DFT results

## calcium magnesium nitride [P$\bar{3}$m1]
PET-OMat-S (machine-learned potential) results
average volume per atom: 13.4 Å3/atom

## otavite (cadmium(II) carbonate)
PBEsol results
average volume per atom: 11.5 Å3/atom
experiment: volume 11.39 Å³/atom (diffraction)

## 4H hexagonal metallic silver, pressurized to 2.5 GPa
LDA results
average volume per atom: 16.0 Å3/atom
experiment: Ag (P63/mmc) at ambient pressure: volume 18.04 Å³/atom (diffraction)

## TiWRuCu [P4mm]
r2SCAN+SOC results
average volume per atom: 14.3 Å3/atom

## W$_2$NbCN$_2$ [P3m1]
PET-OMat-S (machine-learned potential) results
average volume per atom: 10.7 Å3/atom

## hexagonal molybdenum monophosphide, ε$_{biax}$ = +4.5% in the (10$\bar{1}$0) plane
PBE results
average volume per atom: 15.3 Å3/atom
experiment: unstrained MoP (P-6m2): volume 14.35 Å³/atom (diffraction)

## rock-salt LaTe [Fm-3m]
LDA results
average volume per atom: 32.3 Å3/atom
experiment: volume 33.11 Å³/atom (diffraction)

## titanium niobium tantalum nitride (Ti$_2$NbTaN$_4$) [Cmmm]
PBEsol results
average volume per atom: 9.9 Å3/atom